Computed values

| formula | symmetry | system | theory | remark | result | lab value |
|---|---|---|---|---|---|---|
| ThIrSb | P-62m, No. 189 | - | r2SCAN | - | computed bandgap energy 0.00 eV | - |
| KNa2CoV2O8 | P-3m1, No. 164 | - | r2SCAN+rVV10 | - | E_f -2.27 eV/atom | - |
| Ti3O5 | Cc, No. 9 | - | r2SCAN+U | - | computed Kane energy at the minimum direct band gap 0.02 eV; computed optical absorption edge minus bandgap 0.04 eV; birefringence at 589 nm 0.183; real refractive index (589 nm) 2.06 | Ti3O5 (C2/m): refractive index = 2.32 (at 589 nm, greatest principal value) |
| Na2Hg7 | R-3m | - | r2SCAN | - | E_f -0.18 eV/atom | - |
| Si2OS3 | C2, No. 5 | - | a learned potential, harmonic, on a structure that the potential relaxed and DFT didn't | - | frequency of the softest zone-centre optic mode with a machine-learning interatomic potential (negative when imaginary) 114 cm-1; highest Γ-point phonon frequency without LO-TO splitting (machine-learning potential) 980 cm-1; lowest phonon frequency at cell-doubling wavevectors from a machine-learning potential (negative if imaginary) 44 cm-1; largest imaginary phonon frequency from a machine-learning potential (given as negative, 0 if none) 0 cm-1; highest phonon frequency from a machine-learned interatomic potential 1064 cm-1; mean phonon frequency ⟨ω⟩ (MLIP) 374 cm-1 | - |
| ordered Sr4Sb2Se0.5S0.5 (100) surface | I-4, No. 82 | another cut | r2SCAN+rVV10 | - | surface formation energy 0.83 J/m² | - |
| PbGa2Te4 | I422 | - | HSE06 | - | computed bandgap energy 1.35 eV | - |
| Au2Sn | P-3m1 | - | r2SCAN+rVV10 | - | Drude plasma frequency for E ∥ a 8.88 eV; plasma frequency for light polarized along b 8.88 eV; plasma frequency ωp along c 8.34 eV; ωp (maximum over directions) 8.88 eV | - |
| KLi2YP2 | P-3m1, No. 164 | - | TASK | - | computed direct–fundamental bandgap difference (TASK) 0.72 eV | - |
| AgAl2P5 | I-42m, No. 121 | - | HSE06+D3 | - | E_f -0.28 eV/atom | - |
| Sn3As4 | P-43m, No. 215 | - | HSE06 | - | computed bandgap energy 1.09 eV | - |
| TiCu3 | P4/nmm, No. 129 | - | r2SCAN | - | net spin moment 0.00 Bohr magnetons per atom | - |
| Li2Cd(CN2)2 | P-3m1, No. 164 | - | HSE06 | - | computed bandgap energy 4.25 eV | - |
| Ba4GeSb4 | P-43n, No. 218 | - | HSE06 | - | computed bandgap energy 0.93 eV | - |
| CsNdCuTe3 | Cmcm | (110) surface | r2SCAN+rVV10 | perhaps lowered by a distortion | surface formation energy 0.42 J/m² | - |
| AlSiPN4 | P21/m | - | r2SCAN | - | K0 225 GPa | - |
| SrW2O6 | P1, No. 1 | - | r2SCAN+U | - | E_f -2.50 eV/atom | - |
| Ca6CuSn2N | Fm-3m, No. 225 | - | r2SCAN | - | atomic volume 26.5 Å^3/atom | - |
| BaAgP | P63/mmc, No. 194 | temperature: 300 | r2SCAN+rVV10 | - | c-axis lattice thermal conductivity at 300 K from the Boltzmann transport equation with r2SCAN 4.39 W m-1 K-1 | - |
| KAsS2 | C2/c, No. 15 | - | r2SCAN+rVV10 | - | density 2.67 g/cc; energy relative to competing phases 47 meV per atom; cohesive energy (E_coh) 3.27 eV/atom | - |
| ZrSn2Se4 (001) surface | C2/m, No. 12 | - | r2SCAN+rVV10 | - | IP 5.13 eV | - |
| NiSb2 | Pnnm | - | the RPA on formation and cohesion (on r2SCAN's orbitals) | - | E_f (RPA) -0.21 eV/atom; cohesive energy E_coh from ACFDT-RPA 3.45 eV/atom | formation enthalpy = -74.1 kJ/mol (ε) |
| Rh4Zn3Al | Im-3m, No. 229 | - | PBEsol | - | resistivity of a square wire of width 8 nm at 300 K 17.0 μΩ·cm | - |
| chalcopyrite CdGeP2 | - | - | HSE06 | - | atomic volume 22.5 Å^3/atom | volume = 22.15 Å³/atom (diffraction) |
| YZr6NbN8 | Fm-3m, No. 225 | - | PBEsol | - | K0 265 GPa | - |
| Cs2BeGeTe4 | Fddd, No. 70 | temperature: 300 | r2SCAN+rVV10 | - | largest principal value of the r2SCAN BTE lattice thermal conductivity tensor at 300 K 0.73 W m-1 K-1; isotopically pure average lattice thermal conductivity at 300 K (r2SCAN, BTE) 0.42 W m-1 K-1; 4ph scattering rate Γ_4ph normalised by the total rate for heat-carrying modes at 300 K (BTE with r2SCAN force constants) 16.2 %; r2SCAN BTE mean free path Λ50 at 50% thermal conductivity accumulation at 300 K 3.4 nm; BTE-calculated LTC along the a axis at 300 K using r2SCAN 0.73 W m-1 K-1; r2SCAN lattice thermal conductivity κL in the b direction at 300 K from the phonon Boltzmann equation 0.29 W m-1 K-1 | - |
| Sc4TiN5 | I4/m, No. 87 | - | r2SCAN | - | E_f -2.11 eV/atom | - |
| ordered Ge0.25Si0.75 | I-42d, No. 122 | temperature: 300 | HSE06 | - | c-axis κl at T = 300 K obtained by solving the BTE at the HSE06 level 67.82 W m-1 K-1 | Ge0.25Si0.75 (alloy, amorphous): thermal conductivity = 0.76 W/(m K) (298 K, sputtered film, out-of-plane) |
| Ag3Au3Ge10P12 | R3m | (01-12) surface | r2SCAN+rVV10 | may be polar | surface formation energy 1.04 J/m² | - |
| ScTaNb4S18 | Pm, No. 6 | - | r2SCAN, from the optical spectrum | - | plasma frequency ωp of the free electrons 1.93 eV | - |
| Cu3ZnS4 | P-43m, No. 215 | - | r2SCAN | - | Allen-Dynes logarithmic average frequency ωln calculated with the r2SCAN functional 14.5 meV; defect-free London length λL 57 nm; clean-limit coherence length (r2SCAN) 341 nm; superconducting gap variation over the Fermi surface (r2SCAN) 41 %; λ⟨ω²⟩ (r2SCAN) 259 meV² | - |
| NaSnF3 | Pnma, No. 62 | - | r2SCAN | - | atomic volume 15.5 Å^3/atom | - |